DFT results

CMgNi$_3$ (Pm$\bar{3}$m) by hybrid DFT (HSE06) -> spin moment at the Ni site 0.25 μ_B
cubic O$_3$SrTi by LAK -> lattice parameter a 3.935 Å [experiment: a = 3.91 Å (single crystal, substrate, X-ray diffraction)]
Br$_2$Zn (I4$_1$/acd) by SCAN -> lattice parameter a 11.628 Å, c-axis lattice parameter 21.556 Å [experiment: a = 11.389, c = 21.773 Å (diffraction)]
α-IO$_7$Sb$_5$ by DFT (LDA) -> cell volume per atom 17.6 A^3/atom [experiment: volume = 19.20 Å³/atom (diffraction)]
ZnTe (F-43m) by revPBE+D3 (remark: without LO-TO splitting) -> ω$_{max}$(Γ) 187 1/cm [experiment: highest zone-centre phonon = 177 cm⁻¹ (zinc blende, single crystal, 300 K, off-resonance Raman)]
cubic BaSnO3 (Pm-3m) by BLYP -> polycrystalline shear modulus G 82.2 GPa, aggregate Young's modulus 201 GPa, Poisson's ratio of a randomly oriented polycrystal 0.222, elastic stiffness coefficient c$_{11}$ 223 GPa, elastic stiffness coefficient c$_{12}$ 69.2 GPa, elastic stiffness coefficient c$_{13}$ 69.2 GPa [experiment: shear modulus = 99.9 GPa (ceramic, 298 K, 95% dense), Young's modulus = 244 GPa (powder, ultrasonic pulse-echo), Poisson's ratio = 0.221 (polycrystal, 95% dense, ultrasonic pulse-echo)]
tetragonal scheelite BiO$_4$V by DFT (PBEsol) -> formation energy per atom -2.02 eV per atom
CsCl-type LuPd (Pm-3m) by DFT (r2SCAN) -> lattice parameter a 3.416 Å [experiment: a = 3.415 Å (diffraction)]
AuCdCsS$_2$ (Cmme) by HSEsol -> calculated band-gap energy 3.00 eV [experiment: AuCdCsS2 (orthorhombic): band gap = 3.06 eV]
B1 LaSe by DFT (PBE) -> cell volume per atom 28.5 A^3/atom [experiment: volume = 27.82 Å³/atom (diffraction)]
powellite (CaMoO$_4$) by r2SCANh -> calculated band-gap energy 4.73 eV [experiment: band gap = 3.87 eV (powder, optical band gap)]
MnAl2O4 spinel (Fd-3m) by B3LYP -> spin moment at the Mn site 4.01 μ_B [experiment: ordered moment = 3.3 μB (spinel, for Mn, neutron diffraction)]
wulfenite (MoO$_4$Pb), on the r2SCAN structure by r2SCANh -> calculated smallest direct gap 3.80 eV
K$_2$Mn(SO$_4$)$_2$·2H$_2$O (P$\bar{1}$) by r2SCAN+D4 -> lattice parameter a 6.501 Å, lattice constant b 7.243 Å, c-axis lattice parameter 10.643 Å, angle between the b and c axes 72.69 °, angle β between lattice vectors a and c 74.16 °, γ 70.17 °
B$_6$La (Pm$\bar{3}$m) by r2SCAN0 -> cell volume per atom 10.1 A^3/atom [experiment: volume = 10.26 Å³/atom (diffraction)]
GdMnO3 (Pnma) by vdW-DF2 -> spin moment at the Gd site 6.81 μ_B, spin moment at the Mn site 3.02 μ_B